- Cd1 Cs1 Na1 S2 in P3m1: PBEsol lowest optical phonon at the zone centre (negative if imaginary) 55.10 cm⁻¹
- Ag1 Bi1 Mg1 in C2/m: N12 density of states within about 0.2 eV of the Fermi level 0.236 states/eV per atom
- ordered Mg0.5Zn0.5S in Pna2_1, ε_biax = +0.5% in the (001) plane: r²SCAN volume 21.3 Å³ per atom
- TaP2 in P6/mmm: r²SCAN volume 14.6 Å³ per atom
- Hg3 Mg1 S1 Se2 Te1 in Cm, ε_biax = +2.4% in the (100) plane: PBEsol0 computed band gap 1.12 eV
- Cu2HfP2 in P-3m1: r2SCAN+rVV10 density of states within about 0.2 eV of the Fermi level 0.105 states/eV per atom
- Ga1 Li1 Pd1 Zr1 in F-43m: WC volume 15.5 Å³ per atom
- Cl3 K2 Tl1 in Immm: r²SCAN (remark: without LO-TO splitting) highest zone-center phonon 145 cm⁻¹
- Hg1 S2 Se2 Zn3 in C2: Stillinger-Weber (force field) transverse speed of sound in a polycrystal 2.327 km/s, elastic Debye temperature 274.4 K
- Hg2 Mg1 O6 Zn3 in P3m1: r²SCAN (remark: without LO-TO splitting) highest zone-center phonon 596 cm⁻¹
- Bi1 O4 Sb1 in I4_1/a: SG4 hole mass (harmonic mean over directions) 1.547 m_e
- Cu1 Hf1 Sn1 in P6_3mc: r²SCAN formation energy -0.29 eV per atom
- Hf1 O8 Si1 Ti2 in Cmm2, at 3 gigapascals: PBEsol (remark: without LO-TO splitting) highest zone-center phonon 840 cm⁻¹
- As2 Lu1 O8 Sc1 in I-4m2, +4.5% shear deformation between [001] and [100]: r2SCAN+SOC energy relative to the unstrained cell 6.056 meV/atom, shear stress 3.564 GPa
- A15 Mo3Sn in Pm-3n: r²SCAN lattice constant a 5.099 Å, density 10.18 g/cm³, mean distance to the nearest neighbour 2.625 Å; vs experiment: a = 5.094 Å
- HfIrCu in Cmcm, -1.5% biaxial strain in the (010) plane: HSE06 computed band gap 0.00 eV
- Cl6 Sn1 Zn1 in R-3: r²SCAN density 3.551 g/cm³, mean distance to the nearest neighbour 2.465 Å, lattice constant a 6.181 Å, lattice constant c 16.82 Å, mean distance from the Zn site to its 6 nearest neighbours 2.472 Å
- SnS2 in R-3m, -0.8% biaxial strain in the (0001) plane: HSE06+D3(BJ) lowest optical phonon at the zone centre (negative if imaginary) 27.56 cm⁻¹
- Y2Cu2TeS3 in Cm: HSE06 computed band gap 1.31 eV
- ordered Si0.5Ge0.5S2 in P2_1: SevenNet-l3i5+D3(BJ) (machine-learned potential) formation energy -0.58 eV per atom
- Ba2Zn4Bi3P in C222, -1.5% biaxial strain in the (001) plane: optB88-vdW (remark: doubtful) density of states within about 0.2 eV of the Fermi level 0.255 states/eV per atom
- Ba1 Mn1 Sb1 in P4/nmm: HSEsol (remark: not the ground state) magnetic moment 1.37 μB per atom
- ordered BaGe1.5Si0.5 in P-6m2: AM05 density of states within about 0.2 eV of the Fermi level 0.529 states/eV per atom
- Hf2PtPd in Cmmm: r²SCAN formation energy -0.85 eV per atom